GGA-PBEsol run on trigonal CdHg3Zn4Se8 (P3m1), +1.6% (10-10) biaxial strain finished: volume = 25.8 Å³ per atom
N12 run on trigonal SrRu2O6 (P-31m), +1.5% (11-20) biaxial strain finished: volume = 13.7 Å³ per atom
r²SCAN run on tetragonal Mg2TeSO8 (P-4m2) finished: volume = 22.7 Å³ per atom
SevenNet-0 (machine-learned potential) run on rhombohedral ZnAl4P4S (R3m) finished: volume = 20.6 Å³ per atom
r2SCAN+D3(BJ) run on triclinic NbI5 (niobium pentaiodide) (P-1), P = 6 GPa finished: volume = 31.3 Å³ per atom [observed: NbI5 (P-1) at ambient pressure: volume = 37.95 Å³/atom (diffraction)]
DFT-LDA run on HfZr4N5 (I4/mmm), +2.4% biaxial strain in the (001) plane finished: volume = 12.0 Å³ per atom
PET-OMat-S (machine-learned potential) run on monoclinic Ba2SrMgTe4 (P2/m) finished: volume = 38.2 Å³ per atom
GGA-PBEsol run on monoclinic IrNi4CuAl4 (Cm), -1.5% (100) biaxial strain finished: volume = 11.8 Å³ per atom